Comparing methods with experiment: volume

YbPd3B (Pm-3m): lab: 13.66 Å³/atom (diffraction) | calculated: r²SCAN 15.62 Å³/atom; HISS 15.72 Å³/atom; HSE06 15.78 Å³/atom; r²SCAN+rVV10 15.42 Å³/atom; LDA+U 14.82 Å³/atom
C32H28N4NiO8 (P-1): lab: 10.26 Å³/atom (296 K, diffraction) | calculated: r²SCAN+rVV10 9.69 Å³/atom
Ba3ErRu2O9 (P63/mmc): lab: 14.43 Å³/atom (diffraction); 14.41 Å³/atom (diffraction) | calculated: r²SCAN 14.43 Å³/atom
NaErS2 (R-3m): lab: 22.11 Å³/atom (293 K, diffraction); 22.37 Å³/atom (diffraction) | calculated: PET-OMat-S (machine-learned potential) 22.52 Å³/atom; r²SCAN 22.02 Å³/atom; LDA 20.79 Å³/atom; rev-vdW-DF2 21.93 Å³/atom
C18H12Dy2O14 (P-1): lab: 11.00 Å³/atom (293 K, diffraction) | calculated: r²SCAN+rVV10 10.61 Å³/atom
CsHIF7 (P-1): lab: 16.32 Å³/atom (120 K, diffraction) | calculated: HSE06 18.13 Å³/atom; PBEsol 17.09 Å³/atom; PET-MAD-S 1.6 (machine-learned potential) 16.41 Å³/atom; PBE 18.59 Å³/atom; r²SCAN 16.59 Å³/atom
Dy(IO3)3·2H2O (P-1): lab: 13.26 Å³/atom (293 K, diffraction) | calculated: r²SCAN+rVV10 12.25 Å³/atom
LiC6O5N2H5 (P21/m): lab: 9.64 Å³/atom (293 K, diffraction) | calculated: r²SCAN+D4 9.11 Å³/atom; r²SCAN+rVV10 8.97 Å³/atom
C20H14N4 (P-1): lab: 10.10 Å³/atom (150 K, diffraction) | calculated: HSE06+D3 9.898 Å³/atom; PET-OMAD-S+D3(BJ) (machine-learned potential) 9.325 Å³/atom; r²SCAN+rVV10 9.54 Å³/atom; r²SCAN+D3(BJ) 9.617 Å³/atom
LiMo3O4(PO4)3 (P-1): lab: 12.80 Å³/atom (diffraction) | calculated: r²SCAN+U 12.84 Å³/atom
elpasolite Cs2KVF6: lab: 18.51 Å³/atom (diffraction) | calculated: PBE 19.47 Å³/atom; r²SCAN+U 18.5 Å³/atom; PBEsol 18.16 Å³/atom; MACE-MPA-0 (machine-learned potential) 20.31 Å³/atom; r²SCAN 18.44 Å³/atom
C6H7ClO4S (P212121): lab: 10.61 Å³/atom (100 K, diffraction) | calculated: r²SCAN+rVV10 10.14 Å³/atom